At the PET-OMat-S (machine-learned potential) level, CuCd (#221) shows a cell volume per atom of 16.3 Å^3/atom. According to mBJ, In3PAs2 (#156) has an electron band mass of 0.07 m0. At the PBEsol+U level, HfSiO4 (#216) shows a cell volume per atom of 23.0 Å^3/atom. In experiments on HfSiO4 (I41/amd), the volume is 10.73 Å³/atom (diffraction). At the PBE+D3(BJ) level, In3Sb2As (#156) (remark: doubtful) shows a C44 of 17.73 GPa, an isotropic Poisson ratio (VRH) of 0.299, an empirical Vickers hardness estimate of 3.103 GPa, a vL (polycrystal) of 3.601 km s⁻¹, a shear sound speed (polycrystalline) of 1.927 km s⁻¹ and a θD from the mean sound velocity of 199.4 K. At the PBE level, a sheet of CaSnO2 (+1.6% biaxial strain in its plane) shows an E_vac − E_CBM of 2.03 eV. At the PBE level, LaCo5P3 (#63) shows a formation energy of -0.81 eV atom⁻¹. At the r2SCAN+rVV10 level, ScPb2TaO6 (#38) shows a formation energy of -2.64 eV atom⁻¹. At the vdW-DF level, Sb2Se2Te (#166) shows a cell volume per atom of 32.7 Å^3/atom. Experiment gives Sb2Se2Te (R3m) a volume of 28.79 Å³/atom (diffraction). At the rev-vdW-DF2 level, HfPtSe4 (#10) (+2.4% (100) biaxial strain, out-of-plane dimension fixed) (remark: doubtful: the gap is so narrow that the bands may be crossed or inverted) shows a computed minimum direct band gap of 0.570 eV. According to LDA, Pb4S2SeTe (#6) (+1.5% isotropic strain within the (100) plane) has a strain-induced change in total energy of 2.720 meV per atom and a ⟨σ∥⟩ (tension positive) of 1.030 GPa. At the PET-MAD-S 1.6+D3(BJ) (machine-learned potential) level, In4Se3S (#156) shows a bulk modulus B of 30 GPa. At the PBE+U level, NiTl2O4 (#62) shows a maximum local spin moment of 1.760 Bohr magnetons.